B2Ga2InSb5 (#160), (11-20)-oriented surface, 4.1 Å film by DFT-HSE06 → calculated band gap 1.64 eV
Pt2Ag (I41/amd) by DFT-PBEsol → calculated band gap 0.00 eV
CaO12Pb4Ru2Sr (#2) by DFT-PBEsol → calculated band gap 0.00 eV
AsF6K (#166), (11-20)-oriented surface, 7.5 Å film by r2SCAN+D3(BJ)-ATM → calculated band gap 6.72 eV
BaSe2Te (#15) by HSE12 → calculated band gap 1.17 eV
CdClO2Sb (#11), (010)-oriented surface, 10.0 Å film by DFT-r2SCAN → calculated band gap 2.95 eV
La3Pd2CuIn3 (P-62m) by DFT-r2SCAN → calculated band gap 0.00 eV
In2S4Zn (#160), 2D slab, 2 layers by HSE06+D3(BJ) (remark: doubtful: the k-points may have missed a band edge, or a crossing of bands) → calculated band gap 0.20 eV; vs expt.: In2S4Zn (hexagonal layered, P63mc): optical gap = 2.98 eV (few layers, 2 layers, optical absorption)
Ag2CaGa (#166), (11-20)-oriented surface, 11.3 Å film by DFT-HSE06 → calculated band gap 0.00 eV
La5FeAg2 (Pbam), (100) surface, 9.1 Å film by HISS → calculated band gap 0.00 eV
CdNaO2Rb (#15) by DFT-r2SCAN → calculated band gap 1.70 eV
Sc2InN, (10-10) film, about 14 Å thick (on the ordered crystal's own axes) by DFT-HSE06 → calculated band gap 0.00 eV
AlSb (#136), (100)-oriented surface, 11.2 Å film by HISS+SOC → calculated band gap 0.71 eV; vs expt.: bulk AlSb (zincblende, F-43m): band gap = 1.58 eV (300 K)
thortveitite-type As2Ca2O7 (#12), (110)-oriented surface, 5.5 Å film by HISS (remark: doubtful: the cells may differ in a second way, such as a distortion that only some of them made, so their differences needn't come from the stated change) → calculated band gap 6.48 eV
HfTe6Ti2 (#162), 2D slab, 4 layers by DFT (LDA) → calculated band gap 0.00 eV
O2Si, slab cut parallel to the (10-11) plane, about 14 Å thick by HISS → calculated band gap 4.88 eV